Q: What does PET-OMAD-S (machine-learned potential) give for PbSn5S6 [C2/m, monoclinic]?
A: The ΔE_f is -0.48 eV atom⁻¹.

Q: What does HSE06 hybrid DFT give for CsTl2NbS4 [I-42m, tetragonal]?
A: The ΔE_f is -0.93 eV atom⁻¹.

Task: estimate the HSE06 hybrid DFT result for MnFe2Cd [P4/mmm, tetragonal].
Answer: ΔE_f 0.19 eV atom⁻¹

Task: estimate the HSE06 hybrid DFT result for Ag3AuIn8 [I4/m, tetragonal] (remark: doubtful: it includes the strain energy of another functional's geometry).
Answer: ΔE_f -0.09 eV atom⁻¹

Task: estimate the rVV10 result for MoVSeTe3 [P3m1, trigonal].
Answer: ΔE_f -0.30 eV atom⁻¹

Task: estimate the MACE-MPA-0 (machine-learned potential) result for chalcopyrite AgAlSe2.
Answer: ΔE_f -0.63 eV atom⁻¹

Q: What does r2SCAN meta-GGA give for NaHg2AlS4 [I-42m, tetragonal]?
A: The ΔE_f is -0.80 eV atom⁻¹.

Task: estimate the MACE-MPA-0 (machine-learned potential) result for Ni9AlSn2 [P4/mmm, tetragonal].
Answer: ΔE_f -0.26 eV atom⁻¹

Q: What does DFT-LDA give for Hf2TiS6 [P-31m, trigonal] (remark: doubtful: it includes the strain energy of another functional's geometry)?
A: The ΔE_f is -1.60 eV atom⁻¹.

Q: What does DFT (PBEsol) give for CsAgGeF6 [P312, trigonal]?
A: The ΔE_f is -2.31 eV atom⁻¹.

Task: estimate the SevenNet-l3i5 (machine-learned potential) result for Pb2Ga2O5 [Immm].
Answer: ΔE_f -1.27 eV atom⁻¹

In the lab, MgTe (phase not stated) shows a formation enthalpy of -50 kcal/mol (298 K).
Q: What does RPA@r²SCAN give for NiAs-type MgTe [P63/mmc]?
A: The ΔE_f is -1.07 eV atom⁻¹.

Q: What does r²SCAN+D3(BJ)-ATM give for TiIn7 [Fm-3m, cubic]?
A: The ΔE_f is 0.03 eV atom⁻¹.

Task: estimate the PET-OMat-S (machine-learned potential) result for Ag5Ni4 [I4/mmm, tetragonal].
Answer: ΔE_f 0.09 eV atom⁻¹

Task: estimate the DFT (PBEsol) result for Zn5SeTe4 [I-4].
Answer: ΔE_f -0.45 eV atom⁻¹

Q: What does r2SCAN meta-GGA give for CuZn5O6 [P3m1, trigonal]?
A: The ΔE_f is -1.46 eV atom⁻¹.

Q: What does DFT-LDA give for 1T-NbSe2?
A: The ΔE_f is -0.89 eV atom⁻¹.

Task: estimate the MACE-MPA-0 (machine-learned potential) result for Hg3Zn2CdS3Se3 [Cm, monoclinic].
Answer: ΔE_f -0.42 eV atom⁻¹

When PdCu (Pm-3m) is measured, the formation enthalpy is -25.3 kJ/mol.
Q: What does DFT (PBEsol) give for PdCu [R-3m, rhombohedral]?
A: The ΔE_f is -0.08 eV atom⁻¹.

Q: What does r2SCAN meta-GGA give for NaHTe [P21/m]?
A: The ΔE_f is -0.49 eV atom⁻¹.

Task: estimate the GAM result for CdHg2S2Se [Cmc2_1, orthorhombic].
Answer: ΔE_f -0.17 eV atom⁻¹

Q: What does HSE06 hybrid DFT give for Bi4SSe5 [C2/m, monoclinic] (remark: doubtful: it includes the strain energy of another functional's geometry)?
A: The ΔE_f is -0.31 eV atom⁻¹.

Q: What does WC give for TaRh [P4/mmm, tetragonal] (remark: doubtful: it includes the strain energy of another functional's geometry)?
A: The ΔE_f is -0.48 eV atom⁻¹.

Q: What does PET-OMAD-S (machine-learned potential) give for LaAg5Te4 [C2/m, monoclinic]?
A: The ΔE_f is -0.34 eV atom⁻¹.